Simulation summary

Calculations on Pt2SSeTe2 [Pm, No. 6] (-1% biaxial strain in the (001) plane) with r²SCAN+rVV10 yield a volume of 22 Å^3/atom.

Calculations on ZrV4CN4 [R3m, No. 160] (at 7.5 GPa) with r²SCAN yield a volume of 9 Å^3/atom.

Calculations on potassium bromide [Pm-3m, No. 221] (at 2 GPa) with LDA yield a volume of 26 Å^3/atom. Measurements on KBr (Fm-3m) at ambient pressure find a volume of 35.94 Å³/atom (diffraction).

With GGA-PBEsol, we obtain for BiYLi2S4 [C2/m, No. 12] an average distance from the Y site to its 6 nearest neighbors of 2.725 Å.

With GGA-PBEsol, we obtain for L12 Pt3Ti (-2.4% biaxial strain in the (001) plane) a lowest zone-centre optic mode frequency (negative when imaginary) of 90.88 cm-1.

With r²SCAN, we obtain for LiMg [P-6m2] (on the lattice of LiCd) a theoretical bandgap energy of 0.0 eV.

Calculations on PtCo4Fe5 [P4/mmm, No. 123] with GGA-PBEsol yield a formation enthalpy of 0.0 eV/atom.

With GGA-PBEsol, we obtain for an ultrathin sheet of ZrSSe (+2% biaxial strain in its plane) an energy difference ΔE with respect to the unstrained lattice of 7.481 meV/atom and a mean in-plane 2D stress (positive = tensile) of 1.623 N/m.

Calculations on NiPd2Co [Pmm2, No. 25] with GGA-PBEsol yield a volume of 13 Å^3/atom.

With GGA-PBE, we obtain for cubic lead titanate a C44 of 97.15 GPa, a polycrystalline Poisson's ratio ν (Hill average) of 0.276, an isotropic aggregate V_P of 6.041 km/s, a transverse acoustic velocity v_T in polycrystalline form of 3.362 km/s and a Debye temperature (elastic) of 480.3 K. As measured, it has a C44 of 62 GPa (cubic paraelectric, 783 K). As measured, PbTiO3 (phase not stated) has a Poisson's ratio of 0.2 (approximate, ceramic with PbTiO3 main phase). As measured, PbTiO3 (P4mm) has a Debye temperature of 337 K (polycrystal, calorimetric, specific heat).

With r²SCAN, we obtain for yttrium niobate [P2_1/c, No. 14] (-1.2% biaxial strain in the (001) plane) a longest Y bond length in the first coordination shell of 2.337 Å and a (001) out-of-plane strain of 0.976 %.

With EAM (force field), we obtain for Al2Pt2Co [Imm2, No. 44] (remark: without LO-TO splitting) a top zone-centre optical mode of 303 cm-1.

With LDA, we obtain for SnTiPbSrO6 [Pmm2, No. 25] (+3% biaxial strain in the (001) plane, other dimensions held) a directional harmonic mean hole mass ⟨1/m_h*⟩⁻¹ of 0.757 m₀ and a mean in-plane normal stress in the tension-positive convention of 10.16 GPa.

Calculations on fluorite calcium fluoride with r²SCAN yield a unit cell dimension a of 5.439 Å, a density ρ of 3.223 g/cm3 and an avg. NN distance r_NN of 2.355 Å. Experimentally, it has a = 5.46 Å (fluorite, 298 K) and a density of 3.2 g/cm³ (fluorite, colorless).

With PET-OMAD-S (machine-learned potential), we obtain for Pb3Mg3S5Se [P3m1, No. 156] an incompressibility of 62 GPa.

With GGA-PBE, we obtain for Hf2SrPbO6 [P4mm, No. 99] a theoretical smallest valence-to-conduction band gap at the same k-point of 3.459 eV.

With PET-MAD-S 1.6 (machine-learned potential), we obtain for Ga2Li2Se3S [Cm, No. 8] (+2% biaxial strain in the (001) plane) a volume of 23 Å^3/atom.

With rVV10, we obtain for Ni6PtFe [Cmcm, No. 63] (remark: doubtful: it includes the strain energy of another functional's geometry) a formation enthalpy of 0.0 eV/atom.

Calculations on CdVLu [I4mm, No. 107] with AM05 (remark: not the ground state) yield a net magnetization of 1.1 μ_B/atom.

With PBE+D3, we obtain for zincblende cadmium telluride (remark: doubtful: it includes the strain energy of another functional's geometry) a formation enthalpy of -0.4 eV/atom. In the lab, CdTe (F-43m) shows a formation enthalpy of -24.1 kcal/mol.

Calculations on Ta [Im-3m] with optB86b-vdW yield an electronic DOS in a window of about ±0.2 eV centered on the Fermi energy of 1.335 states/eV per atom and a mean Fermi speed of 6.001 10⁵ m/s.

Calculations on Zr2SnCaO6 [P4/mmm, No. 123] with GGA-PBE yield a volume of 14 Å^3/atom.

With AM05, we obtain for FeCo [R-3m, No. 166] a net magnetization of 2.0 μ_B/atom. Experimentally, FeCo (ordered CsCl type, Pm-3m) has a saturation moment per atom of 2.5 μB (298 K, atomically ordered, approximate value).

Calculations on ZrWSiN [R3m] with r²SCAN yield an electronic DOS in a window of about ±0.2 eV centered on the Fermi energy of 0.593 states/eV per atom and a mean Fermi speed of 3.530 10⁵ m/s.

Calculations on MoHfSe3Te [P3m1, No. 156] with r²SCAN+rVV10 yield a unit cell dimension a of 3.511 Å, a unit-cell edge length c of 13.44 Å, a density ρ of 7.396 g/cm3, an avg. NN distance r_NN of 2.639 Å, a minimum first-shell distance around Te of 2.875 Å and a longest Te bond length in the first coordination shell of 2.875 Å.

Calculations on Ge3Si7 [Cm] (-2% biaxial strain in the (100) plane) with GGA-PBE yield a longest Ge bond length in the first coordination shell of 2.436 Å and a (100) out-of-plane strain of 1.047 %.

With GGA-PBE, we obtain for Al3In6Co3Ge [P6_3/mmc, No. 194] a formation enthalpy of 0.0 eV/atom.

With GGA-PBEsol, we obtain for NiCuAl [F-43m] a volume of 14 Å^3/atom.

Calculations on Ge5Si9 [R3m] with MACE-MPA-0 (machine-learned potential) yield a C44 of 40.18 GPa, a polycrystalline Poisson's ratio ν (Hill average) of 0.259, an empirical-model Hv of 6.916 GPa, an isotropic aggregate V_P of 6.417 km/s, a transverse acoustic velocity v_T in polycrystalline form of 3.660 km/s and a Debye temperature (elastic) of 436.4 K.

With GGA-PBEsol, we obtain for ilmenite-type ZnSnO3 [R-3] (+1% biaxial strain in the (0001) plane) a lowest zone-centre optic mode frequency (negative when imaginary) of 110.4 cm-1.

With MACE-MPA-0 (machine-learned potential), we obtain for MgZn2O3 [P3m1] (on the lattice of CdZn2O3) a C44 of 36.51 GPa, a polycrystalline Poisson's ratio ν (Hill average) of 0.234, an isotropic aggregate V_P of 5.457 km/s, a transverse acoustic velocity v_T in polycrystalline form of 3.215 km/s and a Debye temperature (elastic) of 441.9 K.

Calculations on PdRuMn6N2 [P4/mmm, No. 123] (-0.75% biaxial strain in the (001) plane) with SevenNet-0 (machine-learned potential) yield an energy difference ΔE with respect to the unstrained lattice of 0.613 meV/atom and a mean in-plane normal stress in the tension-positive convention of -1.259 GPa.